Simulation summary

r2SCAN run on Ti3PtO (I4/mcm) finished: lattice constant a = 5.673 Å, lattice constant c = 8.426 Å
HSE06+D3 run on PtSnHfS6 (P3m1), germanium replacing tin (Ge(Sn)), site fraction 1/4 finished: lattice constant a = 3.572 Å, lattice constant c = 17.32 Å, mean distance from the doped site to its 6 nearest neighbours = 2.427 Å, change in volume per atom = -1.368 %
r2SCAN run on Ba2SrO3 (Immm) finished: lattice constant a = 3.813 Å, lattice constant b = 5.417 Å, lattice constant c = 11.56 Å
r2SCAN run on ordered PdIn0.75Al0.25 (P4/mmm) finished: lattice constant a = 3.141 Å, lattice constant c = 13.49 Å
r2SCAN run on Cu2IrMg4 (R-3m) finished: lattice constant a = 4.381 Å, lattice constant c = 21.25 Å, density = 5.875 g/cm³, mean distance to the nearest neighbour = 2.632 Å, shortest distance between two atoms = 2.578 Å
r2SCAN run on Y3Sc2Sb3 (P63/mcm), Lu substituting for Y, 1 in 12 finished: lattice constant a = 8.770 Å, lattice constant c = 6.120 Å, mean distance from the doped site to its 15 nearest neighbours = 3.533 Å, change in volume per atom = -0.441 %
r2SCAN run on SnSi10C (Pm), aluminum replacing silicon (Al(Si)) (site 10 of 10), site fraction 1/40 finished: lattice constant a = 6.641 Å, lattice constant b = 3.742 Å, lattice constant c = 9.323 Å, mean distance from the doped site to its 4 nearest neighbours = 2.390 Å, change in volume per atom = 0.336 %
HSE06 run on spinel Mg2GeO4, iron replacing magnesium (Fe(Mg)), site fraction 1/16 finished: lattice constant a = 8.259 Å, mean distance from the doped site to its 6 nearest neighbours = 2.103 Å, change in volume per atom = 0.419 %
PBEsol run on PdAu6In (Fmmm) finished: lattice constant a = 5.700 Å, lattice constant b = 5.709 Å, lattice constant c = 16.77 Å, density = 17.08 g/cm³, mean distance to the nearest neighbour = 2.850 Å, mean distance from In to its 12 nearest neighbours = 2.884 Å
r2SCAN run on ReCa2LiO6 (C2/m) finished: lattice constant a = 9.412 Å, lattice constant b = 5.412 Å, lattice constant c = 5.461 Å
PBEsol run on AlZn2CaSi, (100)-cut slab, ~12 Å thick ({100} of the parent tetragonal lattice) finished: lattice constant a = 4.105 Å, lattice constant b = 10.87 Å, mean distance to the nearest neighbour = 2.588 Å, height between the outermost atoms = 10.36 Å
r2SCAN run on GaHf5Sb3 (P6_3/mcm) finished: lattice constant a = 8.584 Å, lattice constant c = 5.760 Å [experiment: a = 8.475, c = 5.719 Å (hexagonal)]
r2SCAN run on SiO2 (I-42d), magnesium replacing silicon (Mg(Si)), site fraction 1/16 finished: lattice constant a = 4.972 Å, lattice constant c = 7.503 Å, mean distance from the doped site to its 4 nearest neighbours = 1.888 Å, change in volume per atom = 3.579 %
r2SCAN run on MoWV2Si8 (P2/m), tin replacing silicon (Sn(Si)) (next to 1 Mo, 5 Si, 2 V and 2 W), site fraction 1/16 finished: lattice constant a = 6.371 Å, lattice constant b = 3.202 Å, lattice constant c = 8.500 Å, mean distance from the doped site to its 10 nearest neighbours = 2.703 Å, change in volume per atom = 3.090 %
HSE06 run on Zn8S7Se (P-4m2), Hg substituting for Zn (site 3 of 4), 12.5% Hg finished: lattice constant a = 3.896 Å, lattice constant c = 22.17 Å, mean distance from the doped site to its 4 nearest neighbours = 2.540 Å, change in volume per atom = 3.392 %
PBEsol run on NiMnGe (Pnma) finished: lattice constant a = 5.869 Å, lattice constant b = 3.629 Å, lattice constant c = 7.000 Å, density = 8.298 g/cm³, mean distance to the nearest neighbour = 2.360 Å, shortest distance between two atoms = 2.294 Å [experiment: a = 6.041, b = 3.717, c = 7.078 Å (100 K, synchrotron powder XRD, on the paper's own axes)]